Calculated properties

DFT-r2SCAN gives LaPt₂Ga in R3̄m a calculated band gap of 0.00 eV.
DD-r²SCANH predicts that anatase (titania) (+3% [001]/[100] shear strain) has a calculated band gap of 3.94 eV. Measurements on unstrained TiO2 (anatase, I41/amd) find a band gap of 3.2 eV (bulk).
DFT-HSE06 gives Sr₂La₂Ag₂Se₅S in C2/m a calculated band gap of 1.85 eV.
SCAN+rVV10 predicts that CdS in P3221 has a calculated band gap of 1.44 eV. Measurements on CdS (phase not stated) find a band gap of 2.4 eV (bulk macrocrystals).
DFT-r2SCAN predicts that Hg₆SeTe₅ in Pmm2 has a calculated band gap of 0.00 eV.
DFT (LDA) gives trichromium silicide in Pm3̄n (under biaxial strain of -2% in the (111) plane) a calculated band gap of 0.00 eV. In experiments on unstrained Cr3Si (A15, Pm-3n), the band gap is 0 eV (metallic, no gap).
HSE06+D3(BJ) predicts that HfTiS₂Se₂ in P2/m has a calculated band gap of 0.50 eV.
WC gives Pb₃S₂Se in C2/c (under biaxial strain of -0.8% in the (001) plane) a calculated band gap of 0.20 eV.
r²SCAN-L predicts that Nb₄GePN₂ in P6̄m2 has a calculated band gap of 0.00 eV.
rSCAN gives Be₂ZnSe₃ in Cc (+3.6% (001) biaxial strain, out-of-plane dimension fixed) a calculated band gap of 3.01 eV.
OFR2 gives Zr₂InN MAX phase a calculated band gap of 0.00 eV.
r²SCAN+SOC predicts that MoRu7 in Cmm2 has a calculated band gap of 0.00 eV.
PBEsol+U gives Pd₃CuAg₂O₆ in P2/m a calculated band gap of 0.00 eV.
HLE16 predicts that barium triselenide in P4/mbm has a calculated band gap of 1.18 eV. As measured, BaSe3 (P-421m) has a band gap of 1.6 eV (powder, optical absorption edge).
DFT-PBEsol gives mercury(II) tungstate in C2/c a calculated band gap of 2.24 eV.
PBEsol+DMFT gives PdAg2F6 in P-31m a calculated band gap of 0.00 eV.
DFT-HSE06 gives LiYTe2 in R-3m a calculated band gap of 1.45 eV.
M05 gives pyrite-type SiN₂ (-2% strain applied along the [111] axis) a calculated band gap of 7.31 eV.
DD-RSH-CAM gives MgZn₄Te₂Se₃ in P1 a calculated band gap of 2.76 eV.
r²SCAN+D4 predicts that KInSi in P6̄m2 has a calculated band gap of 0.18 eV.
SCAN+rVV10 predicts that MgAgCu in P4/nmm has a calculated band gap of 0.00 eV.
DFT (LDA) gives MgCd5S6 in Cm (-3.6% biaxial strain in the (010) plane, other dimensions held) a calculated band gap of 1.25 eV.
GW (G0W0 from HSE06) predicts that MgSc₂GeO₆ in R3̄ has a calculated band gap of 7.81 eV.
r²SCAN0 predicts that Hf₃S₂Se₃Te in Cm has a calculated band gap of 1.49 eV.